DFT results

According to vdW-DF2, CoIrRu4 (P3m1, trigonal) (-0.8% axial strain in the [11-20] direction) has a density of states within about 0.2 eV of the Fermi level of 0.911 states/eV per atom, a spin polarisation near the Fermi level of -3.12 % and a largest spin moment on one atom of 1.260 μB. According to M05-2X, Li2EuGeS4 (I-42m) (+1.5% biaxial strain in the (100) plane, other dimensions held) has a largest spin moment on one atom of 6.874 μB. At the r2SCAN+rVV10 level, MoNb3Se2Te6 (P3m1, trigonal) (-1.5% axial strain in the [1-100] direction) (remark: doubtful: two programs disagree under rev-vdW-DF2) shows a lattice constant c of 27.61 Å. At the r²SCAN level, Au2SnBi (Pmmn) shows a density of 12.30 g/cm³, a mean distance to the nearest neighbour of 2.861 Å, a lattice constant a of 4.409 Å, a lattice constant b of 5.589 Å, a lattice constant c of 7.907 Å and a shortest distance from Au to another atom of 2.789 Å. According to r2SCAN+D3(BJ), Hf2VSe4Te2 (C2/m) (at 1.5 GPa) has a longest distance from Se to its first shell of neighbours of 2.592 Å and a change in volume of -4.290 %. According to GGA-PBEsol, V8Ni (I4/mmm) has a formation energy of -0.08 eV/atom. According to r²SCAN, ZnMg2BN3 (P6_3/mmc, hexagonal) has a volume of 12.1 Å³/atom. At the GGA-PBEsol level, CdMgSn2Pb2Te6 (C2, monoclinic) shows a formation energy of -0.38 eV/atom. According to r2SCAN+SOC, Hf2Ti2Hg2AlGa (Pmm2) has a density of states within about 0.4 eV of the Fermi level of 0.791 states/eV per atom. According to r²SCAN, TiCo2Sn (P4/mmm) (+0.5% biaxial strain in the (001) plane) has a magnetic moment of 0.51 μB/atom. Measurements on unstrained TiCo2Sn (Fm-3m) find a saturation moment per atom of 0.49 μB. At the GGA-PBEsol level, In2AgF7 (R-3m, rhombohedral) (-0.75% axial strain in the [0001] direction) shows a computed band gap of 0.50 eV. According to RPA@r2SCAN, CdGaCuPt (F-43m, cubic) has a formation energy of -0.26 eV/atom. At the r2SCAN+rVV10 level, CS2 (Pnma, orthorhombic) shows a hole mass (harmonic mean over directions) of 2.221 m_e. According to PET-MAD-S 1.6 (machine-learned potential), BiSnIn2Zr12 (Fm-3, cubic) (remark: without LO-TO splitting) has a highest zone-center phonon of 198 cm-1. At the r²SCAN level, La4Ag2CdGa (R-3m) (on the lattice of La4Ag2InGa) shows a density of states within about 0.2 eV of the Fermi level of 1.118 states/eV per atom. According to GGA-PBEsol, SnPd (Pnma, orthorhombic) (-0.8% axial strain in the [010] direction) has a density of states within about 0.2 eV of the Fermi level of 0.238 states/eV per atom. At the GAM level, AlCd2CuTe4 (I-42m, tetragonal) shows a lowest optical phonon at the zone centre (negative if imaginary) of 42.26 cm⁻¹. According to mBJ, MnCuO2 (P-1, triclinic) (-2% axial strain in the [100] direction) has a largest spin moment on one atom of 3.549 μB. Experimentally, unstrained MnCuO2 (triclinic low-temperature crednerite (C-1 setting), P-1) has an ordered moment of 3.03 μB (for Mn, 4 K, neutron powder diffraction). According to rSCAN, Bi2Sn3As6 (R3m) (remark: doubtful: it includes the strain energy of another functional's geometry) has a formation energy of 0.00 eV/atom. At the HISS level, Al3Co5 (P3m1, trigonal) shows a density of states within about 0.2 eV of the Fermi level of 0.212 states/eV per atom, a spin polarisation near the Fermi level of 16.15 % and a largest spin moment on one atom of 2.371 μB. At the rev-vdW-DF2 level, GeSnS2Te2 (P-3m1, trigonal) shows a computed band gap of 0.00 eV. According to HSE06+D3(BJ), SnMgO2 (I4mm, tetragonal) has a formation energy of -1.95 eV/atom. At the rVV10 level, C14H24Si2 (C2/m, monoclinic) (remark: doubtful) shows a hole mass (harmonic mean over directions) of 2.764 m_e. At the vdW-DF2 level, CH5NO2 (Pc, monoclinic) (external pressure of 4 GPa) shows a computed band gap of 3.98 eV.